Experimentally, TiF2 (phase not stated) has a density of 3.79 g/cm³ (powder, 298 K). titanium difluoride (TiF₂) (Fm3̄m) was studied in DFT (r2SCAN), where its density equals 4.21 g cm⁻³ and its atomization energy per atom equals 5.36 eV/atom.
Within PBEsol+DMFT at 600 K, paramagnetic, Pb2CoVO5 (Pnma) (double counting: following, kelvin: 600) is found to have a PM-phase electronic gap within DMFT of 0.0 eV, a largest long-lived local moment along one axis in paramagnetic DMFT of 2.9 Bohr magnetons and a largest equal-time local moment along one axis in DMFT of 2.89 Bohr magnetons.
SrGdVO₄ (I4mm) was studied in DFT (r2SCAN) (remark: the magnetic order is undecided), where its magnetic moment per atom equals 0.00 μB/atom.
In experiments on InI3 (P21/c), the optical gap is 2.71 eV (from a Tauc plot for indirect transitions, at an unstated temperature, by diffuse reflectance, on a powder). yellow indium(III) iodide was studied in hybrid DFT (HSE06), where its calculated band gap Eg equals 3.06 eV.